First-principles data

When MgZn3O4 in Amm2, no. 38 is calculated with DFT (PBE), the volume per atom is 12.9 Å³ per atom.

In the lab, Sn2F3I (Cmcm) shows a volume of 22.97 Å³/atom (diffraction). When Sn2F3I in Cmcm is calculated with DFT (PBEsol), the volume per atom is 21.8 Å³ per atom.

We ran PBE+D3(BJ) on WMoS3Se in Pm, no. 6 and found that its volume per atom is 17.9 Å³ per atom.

When SrAu5 (P6/mmm) is measured, the volume is 21.10 Å³/atom (diffraction). When SrAu5 in P6/mmm, no. 191 is calculated with DFT (PBEsol) (remark: doubtful: the k-mesh, or the interpolation on it, may be too coarse), the volume per atom is 20.6 Å³ per atom.

We ran DFT (PBEsol) on Cs2Te in Pnma, no. 62 and found that its volume per atom is 50.4 Å³ per atom.

When In3AlGa2S3Se3 in Cm, no. 8 is calculated with PET-OMat-S+D3(BJ) (machine-learned potential), the volume per atom is 25.2 Å³ per atom.

We ran MACE-MPA-0 (machine-learned potential) on ScZrCo2In in Cmmm, no. 65 and found that its volume per atom is 17.1 Å³ per atom.

We ran rigid-ion Morse (force field) on ZrTiO4 in P2_12_12, no. 18 and found that its volume per atom is 11.5 Å³ per atom.

When CeNi2GaP in Fmm2, no. 42 is calculated with DFT (PBE), the volume per atom is 16.1 Å³ per atom.

When La4HfTi3O14 in R-3m is calculated with DFT (PBE), the volume per atom is 13.4 Å³ per atom.

In experiments on Ba2N (R-3m), the volume is 35.03 Å³/atom (293 K, diffraction). When Ba2N in R-3m, no. 166 is calculated with DFT (PBEsol), the volume per atom is 32.2 Å³ per atom.

When Al4SbP3 in P-43m, no. 215 is calculated with PET-OMAD-S (machine-learned potential), the volume per atom is 22.4 Å³ per atom.

We ran PET-OMat-S (machine-learned potential) on Sc2InN3 in P2_1/m, no. 11 and found that its volume per atom is 12.0 Å³ per atom.

When 1T-SnSSe is calculated with PBE+D3(BJ), the volume per atom is 24.0 Å³ per atom.

We ran EAM (force field) on PtCuAl3 in P3m1, no. 156 (remark: doubtful: it relaxed to a cell whose proportions differ from the given one's by over 8%) and found that its volume per atom is 15.8 Å³ per atom.

As measured, InP (F-43m) has a volume of 25.27 Å³/atom (diffraction). When zinc-blende InP in F-43m is calculated with DFT (PBE), the volume per atom is 26.4 Å³ per atom.

We ran PBE+D3(BJ) on γ-InSe in R3m and found that its volume per atom is 29.2 Å³ per atom.

We ran DFT (PBEsol) on Zr2VW3Si3 in Amm2, no. 38 and found that its volume per atom is 15.6 Å³ per atom.

When HfTiNb4Mn2P4 in Pm, no. 6 is calculated with MACE-MPA-0 (machine-learned potential), the volume per atom is 14.7 Å³ per atom.

Experimentally, CsF (Fm-3m) has a volume of 27.11 Å³/atom (diffraction). When NaCl-type CsF is calculated with DFT (PBEsol), the volume per atom is 26.4 Å³ per atom.

Measurements on Ga2O3 (C2/m) find a volume of 10.44 Å³/atom (273 K, diffraction). We ran DFT (PBEsol) on Ga2O3 in R3m and found that its volume per atom is 10.3 Å³ per atom.

When TiVSi4 in Amm2, no. 38 is calculated with DFT (PBEsol), the volume per atom is 13.4 Å³ per atom.

We ran DFT (PBEsol) on Li3Ga2AlS6 in C2/m, no. 12 and found that its volume per atom is 16.0 Å³ per atom.

As measured, TiS (P63/mmc) has a volume of 15.18 Å³/atom (diffraction). When NiAs-type TiS is calculated with DFT (PBE), the volume per atom is 14.9 Å³ per atom.